Calculated properties

| crystal | space group | functional | remark | result | measured |
|---|---|---|---|---|---|
| BiPdTe | P213 | r2SCAN+rVV10 | - | optical reflectivity R at 450 nm 61 %; optical reflectivity R at 550 nm 54 %; optical reflectivity R at 633 nm 54 %; optical reflectivity R at 650 nm 55 % | - |
| Au$_{3}$Pd$_{3}$Ti$_{2}$ | R32 | DFT (r2SCAN) | - | density of states at the Fermi level with spin-orbit coupling 0.41 per eV per atom | - |
| rubidium lead cerium bromide (RbPb2CeBr8) | No. 10 | r2SCAN+U | - | ΔE$_{hull}$ 50 meV atom⁻¹; density ρ 4.51 g/cc | - |
| Mg2Pd | Fd-3m | DFT (r2SCAN) | - | optical reflectivity R at 450 nm 57 %; optical reflectivity R at 550 nm 66 %; optical reflectivity R at 633 nm 73 %; optical reflectivity R at 650 nm 74 % | - |
| SnBa$_{2}$S$_{3}$F$_{2}$ | Pnma | r2SCAN + SOC | - | VB spin splitting 0.00 meV; valence-band spin-splitting constant 0.00 eV Å; spin splitting of the conduction band 0.00 meV; conduction-band spin-splitting coefficient α 0.00 eV Å | - |
| WGdB$_{4}$ | Pbam | DFT (r2SCAN) | - | Gd 5d PDOS per atom integrated over occupied states 2.1; occupied Gd 5d band centre relative to the VBM -3.89 eV; Gd 4f PDOS per atom integrated over occupied states 7.1; occupied Gd 4f band centre relative to the VBM -4.51 eV; W 5d PDOS per atom integrated over occupied states 4.7; occupied W 5d band centre relative to the VBM -3.37 eV | - |
| Ti$_{4}$CO$_{5}$ | C2/m | r2SCAN+U | - | absorption cross section per unit volume of a small sphere in water from 400 to 700 nm 12 μm²/μm³; absorption cross section per unit volume of a small sphere in water from 700 to 1350 nm 16 μm²/μm³ | - |
| Sc$_{4}$BBr$_{5}$ | C2/m | DFT (r2SCAN) | - | resistivity–mean free path product along the worst axis 476 ×10⁻¹⁶ Ω m² | - |
| Y4Rh7As6 | Im-3m | DFT (r2SCAN) | - | stiffness matrix element C$_{11}$ 214 GPa; stiffness matrix element C$_{12}$ 115 GPa; stiffness matrix element C$_{44}$ 76.2 GPa | - |
| Pd14CuAs | Amm2 | DFT (r2SCAN) | - | DOS at E$_{F}$ 1.16 per eV per atom | - |
| MoW$_{3}$Te$_{2}$Se$_{6}$ | P3m1 | hybrid DFT (HSE06) | - | calculated band gap 0.90 eV | - |
| Rh$_{5}$Tb$_{8}$C$_{12}$ | C2/m | DFT (r2SCAN) | - | formation energy per atom -0.52 eV atom⁻¹ | - |
| Mn$_{4}$Ni$_{2}$Zn$_{3}$O$_{12}$ | C2/c | r2SCAN+U | - | electron effective mass for density of states calculations 0.36 m0; conduction-band effective DOS at room temperature 5.5e+18 cm⁻³; energy difference from the first conduction band to the next with the same spin 0.25 eV; energy offset to the CBM of the other spin channel 1.31 eV; hole effective mass m$_{p}$* 6.4 m0; hole density-of-states effective mass 5.1 m0 | - |
| InPd$_{2}$SrSi | P4/nmm | DFT (r2SCAN) | - | formation energy per atom -0.76 eV atom⁻¹ | - |
| ScCuCaS$_{3}$ | Cmcm | DFT (r2SCAN) | elastically unstable | density ρ 3.58 g/cc | - |
| Ca$_{4}$GeSb | P4/mmm | DFT (r2SCAN) | - | resistivity–mean free path product along the worst axis 34.3 ×10⁻¹⁶ Ω m² | - |
| Mo$_{4}$W$_{3}$Ta | Pmmm | DFT (r2SCAN) | - | DOS at E$_{F}$ 0.44 per eV per atom | - |
| Ta$_{2}$SrK$_{2}$O$_{7}$ | I4/mmm | hybrid DFT (HSE06) | - | calculated band gap 3.61 eV | band gap = 3.8 eV (powder, diffuse reflectance) |
| CoCaSrN$_{2}$ | C2/m | hybrid DFT (HSE06) | - | calculated smallest direct band-gap energy E$_{g}$,dir 1.98 eV | - |
| AgScAs$_{2}$ | P4/nmm | DFT (r2SCAN) | - | Sc 3d PDOS per atom integrated over occupied states 1.8; centre of gravity of the occupied Sc 3d states with respect to the Fermi energy -2.18 eV; Ag 4d PDOS per atom integrated over occupied states 9.8; centre of gravity of the occupied Ag 4d states with respect to the Fermi energy -4.78 eV; As 4s PDOS per atom integrated over occupied states 1.7; centre of gravity of the occupied As 4s states with respect to the Fermi energy -10.76 eV | - |
| Mg2CrTiN4 | P2/m | DFT (r2SCAN) | - | saturation magnetization 0.31 T; degree of spin polarisation at the Fermi energy 100 % | - |
| Rb3Ce2ThTe6 | C2/m | r2SCAN+rVV10 | - | maximum sphere-projected spin moment 1.20 μ_B | - |
| C$_{2}$H$_{8}$Cl$_{2}$N$_{4}$O$_{2}$Zn | P$\bar{1}$ | r2SCAN+rVV10 shifted to the HSE06 gap | - | RI (long-wavelength limit) 1.63; high-frequency relative permittivity 2.65; index of refraction n for 589 nm light 1.64; Δn (long-wavelength limit) 0.067; refractive-index anisotropy at 589 nm 0.069; Abbe number V$_{d}$ 51 | - |
| Co$_{2}$FeLa | R$\bar{3}$m | DFT (r2SCAN) | - | absorption cross section per unit volume of a small sphere in water from 400 to 700 nm 14 μm²/μm³; absorption cross section per unit volume of a small sphere in water from 700 to 1350 nm 4.6 μm²/μm³ | - |